Within PET-MAD-S 1.6 (machine-learned potential), InGaAsBi (Pmm2) (remark: without LO-TO splitting) is found to have a highest phonon wavenumber at q = 0 (without LO–TO splitting) of 216 cm⁻¹. Within PET-OMAD-S (machine-learned potential), rhombohedral Sb (R-3m) (-1.5% biaxial strain in the (0001) plane) (remark: without LO-TO splitting) is found to have a highest phonon wavenumber at q = 0 (without LO–TO splitting) of 138 cm⁻¹. In the lab, unstrained Sb (A7 (Sb-I), R-3m) shows a highest zone-centre phonon of 149.8 cm⁻¹ (300 K, Raman spectroscopy). chalcopyrite copper gallium selenide (I-42d) was studied in WC (remark: without LO-TO splitting), where its highest phonon wavenumber at q = 0 (without LO–TO splitting) equals 244 cm⁻¹. Experiment gives it a highest zone-centre phonon of 273 cm⁻¹ (chalcopyrite, single crystal, E mode, Raman). Within LDA, ordered Al0.75In0.25As (P-43m) (remark: without LO-TO splitting) is found to have a highest phonon wavenumber at q = 0 (without LO–TO splitting) of 368 cm⁻¹.